| formula | symmetry | case | method | remark | result | experiment |
|---|---|---|---|---|---|---|
| Cu11Ru | C2/m | - | PET-OMat-S (machine-learned potential) | - | bulk modulus 151 GPa | - |
| WPdTe3Se | P3m1 | - | HSE06 | doubtful: it includes the strain energy of another functional's geometry | energy of formation -0.04 eV/atom | - |
| AgAlO2 | Pna21 | -0.5% (001) biaxial strain | PET-MAD-S 1.6+D3(BJ) (machine-learned potential) | - | energy relative to the unstrained cell 0.246 meV/atom; mean in-plane stress, positive in tension -0.578 GPa | - |
| Cd5Hf4Zn2 | P2/m | - | SevenNet-l3i5 (machine-learned potential) | - | shear modulus (Hill average) 26.36 GPa; Young's modulus (Hill average) 71.73 GPa; Poisson's ratio (Hill average) 0.361; longitudinal speed of sound in a polycrystal 3.404 km/s; transverse speed of sound in a polycrystal 1.589 km/s; elastic Debye temperature 195.1 K | - |
| pyrite-type O2Pb | - | - | SevenNet-0 (machine-learned potential) | - | volume 13.6 Å³/atom | O2Pb (P42/mnm): volume = 13.87 Å³/atom (diffraction) |
| AgC6F5 | Cmcm | shear strain of +3.38% between the [001] and [100] directions | HSE06+D3 | - | calculated band gap 4.14 eV | - |
| FeHgPt6 | P4/mmm | cell parameters taken from FePt6Zn | PBEsol | - | mean distance to the nearest neighbour 2.673 Å; mean distance from the Hg site to its 12 nearest neighbours 2.785 Å | - |
| S2Se2SnZr | P3m1 | -2.4% (0001) biaxial strain | rev-vdW-DF2 | - | calculated band gap 0.19 eV | - |
| SiTe | Imma | cell parameters taken from SiSe | LDA | - | density of states within about 0.2 eV of the Fermi level 0.288 states/eV per atom; mean Fermi velocity 4.761 10⁵ m/s | - |
| Ba4NiSbO8 | Cmmm | - | SevenNet-0 (machine-learned potential) | - | bulk modulus 70 GPa | - |
| CaMgPH | R-3m | +1% biaxial strain in the (0001) plane | HSE06 | - | calculated smallest direct gap 3.151 eV; hole mass (harmonic mean over directions) 0.423 m_e; energy relative to the unstrained cell 1.378 meV/atom; mean in-plane stress, positive in tension 1.288 GPa | - |
| Ta7Fe | Im-3m | - | PET-OMat-S (machine-learned potential) | - | energy of formation 0.03 eV/atom | - |
| GeO2 | C2/m | +0.5% [001] uniaxial strain | rigid-ion Morse (force field) | - | energy relative to the unstrained cell 0.052 meV/atom; uniaxial stress, positive in tension 0.127 GPa | - |
| GeBi2S4 | I-4m2 | - | PBEsol | - | volume 23.9 Å³/atom | - |
| Mg6RhPt5 | Cmmm | -3% uniaxial strain along [010] | PET-MAD-S 1.6 (machine-learned potential) | - | energy relative to the unstrained cell 3.019 meV/atom; uniaxial stress, positive in tension -2.351 GPa | - |
| RuSc4 | I4/m | - | PET-OMat-S (machine-learned potential) | - | elastic constant C11 76.06 GPa; elastic constant C12 55.13 GPa; elastic constant C13 47.74 GPa; elastic constant C33 136.2 GPa; elastic constant C44 31.02 GPa | - |
| MnO8Re2 | P-3m1 | +1.5% (0001) biaxial strain | rVV10 | not the ground state | volume 16.0 Å³/atom | - |
| KLuO2 | P63/mmc | at 10 GPa | AM05 | - | volume 13.8 Å³/atom | - |
| CaFePtSi2 | I-4m2 | - | PBEsol+DMFT | - | largest lasting moment of a d shell in the paramagnet 0.289 μB; largest instantaneous moment of a d shell 1.720 μB; mass enhancement of the quasiparticles 1.287 | - |
| CoNbTa2W6 | Amm2 | - | LDA | - | calculated band gap 0.00 eV | - |
| Mg2Se2TeZn | I-4m2 | shear strain of +3.38% between the [100] and [001] directions | r2SCAN | - | calculated smallest direct gap 2.194 eV | - |
| C4H5N3O5 | P-1 | -1.5% (001) biaxial strain | r2SCAN+D3(BJ) | - | volume 9.3 Å³/atom | unstrained C4H5N3O5 (P-1): volume = 9.84 Å³/atom (170 K, diffraction) |
| chalcopyrite As2GeZn | - | +2% (100) biaxial strain | r2SCAN | - | energy relative to the unstrained cell 6.279 meV/atom; mean in-plane stress, positive in tension 2.175 GPa | - |
| Ca2NiO4 | Fd-3m | cell parameters taken from Sr2NiO4 | PBEsol+U | - | net moment 0.57 μB/atom | - |
| ZrMoWO8 | Cm | at 12 GPa | revTPSS | - | hole mass (harmonic mean over directions) 1.734 m_e | - |
| FeNb2O6 | P42/mnm | - | r2SCAN | doubtful: the gap is so narrow that the bands may be inverted | mean electron mass 1.36 m_e | - |
| AsBCaO5 | P3121 | cell parameters taken from CaBPO5 | r2SCAN0 | - | calculated smallest direct gap 6.528 eV | - |
| Ag2Nb2S5Se | Cm | at a pressure of 3 GPa | r2SCAN | - | volume 18.9 Å³/atom | - |
| FeP2Ta6 | P-62m | - | r2SCAN | - | bulk modulus 234 GPa | - |
| Al2PtRu | Fmm2 | - | r2SCAN | - | density of states within about 0.4 eV of the Fermi level 0.224 states/eV per atom; energy relative to the P4/mmm order with 67% unlike pairs 30.86 meV/atom | - |
| C5H5FBrN | P21/m | at 6 GPa | LDA | - | mean electron mass 1.34 m_e | - |
| tetragonal PdS | - | +2.4% [100] uniaxial strain | BEEF-vdW | - | energy relative to the unstrained cell 2.804 meV/atom; uniaxial stress, positive in tension 2.158 GPa | - |